Computed values

Crystal & Space group & Functional & B_0 [GPa] & lab value \\
\hline
Be2SiO4 & R-3 & PBEsol, Reuss's bound at 300 K, on the crystal relaxed again in that & 175 & bulk modulus 212.8 GPa (isotropic average of measured elastic constants) \\